DFT results

monoclinic Zn$_{6}$S$_{5}$O (Pm, No. 6) / PBEsol / volume: 17.8 Å^3/atom
monoclinic Ta$_{4}$NbW (C2/m, No. 12), +0.8% equibiaxial strain in (010) / PET-OMAD-S (machine-learned potential) / volume: 17.4 Å^3/atom
monoclinic Ba$_{2}$LaTaO$_{6}$ (C2/m, No. 12), under 5 GPa pressure / r²SCAN+D3(BJ)+SOC / volume: 15.5 Å^3/atom
tetragonal YAgGa$_{2}$Al (I$\bar{4}$m2, No. 119) / LDA / volume: 18.0 Å^3/atom
Mg5ZnTe6 (P-31m), -1% uniaxial strain along [0001] / r2SCAN / volume: 25.8 Å^3/atom
trigonal SnGeC (P3m1, No. 156) / rVV10 / volume: 20.5 Å^3/atom
orthorhombic TiNiGe (Pnma, No. 62), +1.5% equibiaxial strain in (001) / HISS / volume: 13.7 Å^3/atom
hexagonal Ca$_{3}$NBi (P6$_{3}$/mmc, No. 194) / PBEsol / volume: 24.2 Å^3/atom; vs experiment: Ca3NBi (Pm-3m): volume 23.36 Å³/atom (diffraction)
trigonal CaScCo$_{2}$Pb$_{2}$ (P$\bar{3}$m1, No. 164) / PBEsol / volume: 20.4 Å^3/atom
tetragonal InMg (P4/mmm, No. 123) / PBEsol / volume: 22.5 Å^3/atom; vs experiment: volume 23.03 Å³/atom (diffraction)
monoclinic SnSi$_{5}$P$_{6}$ (Cm, No. 8) / r²SCAN+rVV10 / volume: 21.5 Å^3/atom
rhombohedral Sn$_{2}$BiSbSe$_{5}$ (R3m, No. 160) / vdW-DF-cx / volume: 27.6 Å^3/atom
ilmenite-type ZnSnO$_{3}$ (R$\bar{3}$, No. 148), +1.2% uniaxial deformation along [0001] / HSE06 / volume: 11.5 Å^3/atom
tetragonal BaLaN (P4/nmm, No. 129) / SevenNet-l3i5 (machine-learned potential) (remark: doubtful: it relaxed to a cell whose proportions differ from the given one's by over 8%) / volume: 33.3 Å^3/atom
FeCo2InGa3 (C2/m) / SevenNet-l3i5 (machine-learned potential) / volume: 14.4 Å^3/atom
rhombohedral In$_{5}$Ga$_{2}$P$_{7}$ (R3m, No. 160) / r2SCAN / volume: 24.2 Å^3/atom
tetragonal Ge$_{2}$N$_{2}$S (I4/mmm, No. 139) / PET-OMAD-S (machine-learned potential) / volume: 15.7 Å^3/atom
monoclinic Cd$_{3}$HgSSe$_{2}$Te (Cm, No. 8) / Stillinger-Weber (force field) / volume: 28.4 Å^3/atom
trigonal In$_{2}$Ga$_{6}$Se$_{7}$S (P3m1, No. 156) / rVV10 / volume: 26.5 Å^3/atom
monoclinic FeNi$_{2}$Se$_{4}$ (C2/m, No. 12) / r2SCAN (remark: doubtful) / volume: 17.8 Å^3/atom
orthorhombic In$_{3}$Al$_{2}$As$_{4}$Sb (Imm2, No. 44) / HISS+SOC / volume: 26.8 Å^3/atom
B1 ZrN, +3% uniaxial deformation along [111] / r2SCAN / volume: 12.2 Å^3/atom; vs experiment: unstrained ZrN (Fm-3m): volume 11.99 Å³/atom (diffraction)
rhombohedral NbMoCN (R3m, No. 160), under 5 GPa pressure / LDA / volume: 10.3 Å^3/atom
trigonal Sn$_{2}$PtSSe$_{5}$ (P3m1, No. 156), under 4 GPa pressure / r²SCAN+rVV10 / volume: 21.8 Å^3/atom
orthorhombic Mg$_{3}$MoN$_{4}$ (Pmn2$_{1}$, No. 31) / r2SCAN / volume: 12.8 Å^3/atom
tetragonal MgScGe$_{2}$ (P4/mmm, No. 123) / HISS / volume: 18.4 Å^3/atom
rhombohedral In$_{2}$Al$_{3}$P$_{4}$Sb (R3m, No. 160) / GFN1-xTB (tight binding) / volume: 23.7 Å^3/atom
cubic VSi (P2$_{1}$3, No. 198) / HSE06 / volume: 12.9 Å^3/atom
W2Co3Cu (R-3m) / HSEsol (remark: doubtful: the cells may be in different spin or electronic states, so their differences needn't come from the stated change) / volume: 12.3 Å^3/atom
trigonal YAgTe$_{2}$ (P3m1, No. 156) / SCAN+rVV10 / volume: 30.9 Å^3/atom
Sr4SbPBr2 (I-4m2) / r2SCAN / volume: 34.3 Å^3/atom
monoclinic CaPt$_{3}$ZnAl (P2/m, No. 10) / vdW-DF / volume: 18.7 Å^3/atom